## Cd2Sn3ZnO6 (space group Cm), neutral Cd-on-Sn antisite (site 3 of 3), 24-atom cell, from the pure elements
DFT-LDA results
remark: doubtful: it includes the strain energy of another functional's geometry
defect formation enthalpy ΔHf: 2.09 eV

## orthorhombic Al5NiPtBa (space group Imm2)
mBEEF results
remark: doubtful: it includes the strain energy of another functional's geometry
formation energy from the elements: -0.70 eV per atom

## nadorite (PbSbO2Cl)
HSE06 hybrid DFT results
volumetric mass density: 6.911 g/cm^3
⟨dNN⟩: 2.389 angstrom
a-axis lattice constant: 5.635 angstrom
unit-cell parameter b: 12.42 angstrom
cell length c: 5.443 angstrom
average distance from Cl to its 20 nearest neighbors: 3.599 angstrom
experimental value: density = 7.02 g/cm³ (nadorite, single crystal, measured specific gravity), a = 5.603, b = 12.245, c = 5.448 Å (on the paper's own axes)

## rhombohedral GaIn2ScN4 (space group R3m), indium-site magnesium (Mg_In) (site 2 of 2), 1/8 substitution
r2SCAN meta-GGA results
a-axis lattice constant: 3.183 angstrom
cell length c: 31.06 angstrom
mean dopant-site bond length (CN = 6): 2.277 angstrom
change in average atomic volume: -1.152 %

## GaNi4Pt4, (100) slab, approximately 8 Å thick, indexed in the ordered unit cell, with Au on the outermost Ni sites
HSE06 hybrid DFT results
calculated band gap: 0.00 eV

## tetragonal Ga6CoCa (space group P4/mmm), neutral vacant gallium site (Vac_Ga) (9-fold site), vs. pure elements, 32 atoms/cell
r2SCAN meta-GGA results
defect formation enthalpy ΔHf: 1.56 eV

## (110)-oriented tetragonal Al2Co3Ti5 surface (space group P4/mmm), 8.1 Å thick film
PBEsol+DMFT results
largest paramagnetic-state d-shell local moment at long times: 0.529 μ_B
maximum equal-time d-shell moment: 1.747 μ_B
ratio of the quasiparticle effective mass to the band mass: 1.437

## Te3P4 (space group C2/m)
r²SCAN+D3(BJ) results
DOS near EF (about ±0.4 eV): 0.244 states/eV per atom

## trigonal HgAsP (space group P3m1)
DFT-LDA results
remark: doubtful: it includes the strain energy of another functional's geometry
formation energy from the elements: 0.12 eV per atom

## (110)-oriented monoclinic ZnTlLiSe2 surface (space group C2/m), 11.6 Å thick film
HSE06 hybrid DFT results
⟨dNN⟩: 2.530 angstrom
extent of the slab's atomic coordinates along the surface normal: 11.37 angstrom
separation of the closest pair of atoms: 2.222 angstrom

## Cs2PdS2 (space group Immm), (010) surface, 11.0 Å film
DFT-LDA results
surface energy γ: 0.63 J m⁻²

## monoclinic AlIn5P4Sb2 (space group Cm)
r²SCAN+D4 results
remark: doubtful: it includes the strain energy of another functional's geometry
formation energy from the elements: -0.30 eV per atom